Calculated properties

1. CuIr (P-6m2): PBEsol cell length a 2.654 Å, cell length c 4.276 Å
2. AlAs3Ga2InN (Cm): PET-OMAD-S (machine-learned potential) atomic volume 20.6 Å³ per atom
3. CsNaPdI2Br4 (I-4m2): PET-MAD-S 1.6 (machine-learned potential) atomic volume 34.5 Å³ per atom
4. TaNbC2 (P-6m2): PBE atomic volume 13.2 Å³ per atom
5. (11-20) BiCu2Sn surface (P-6m2), slab thickness = 8.5 Å: PBE computed bandgap energy 0.00 eV
6. wurtzite AlAs (P63mc), neutral As vacancy, 36-atom cell: PBEsol average outward relaxation of the first-neighbor shell around the defect -0.282 Å, maximum atomic displacement in the host lattice 0.450 Å
7. (010) Sn2V surface (Fddd), slab thickness = 4.7 Å: PBEsol DOS within ~0.2 eV of EF 0.953 states/eV per atom
8. lithium tetrafluoroaluminate (LiAlF4), (110) film, ~9 Å thick, outermost F replaced by H: PBE VBM depth below vacuum 7.60 eV
9. WCo2 (Fd-3m): PBEsol cell length a 6.529 Å, ρ_calc 14.40 g/cm3, average nearest-neighbor distance 2.441 Å, mean interatomic distance between cobalt and its 6 nearest neighbouring atoms 2.309 Å
10. (010) Al2As2GaP surface (Imm2), slab thickness = 12.0 Å: PBE+SOC electron affinity (EA) 4.15 eV
11. D022 VPd3 (I4/mmm): WC atomic volume 14.1 Å³ per atom; vs experiment: volume 14.34 Å³/atom (diffraction)
12. AgBiPI (R3m): PBEsol incompressibility 54 GPa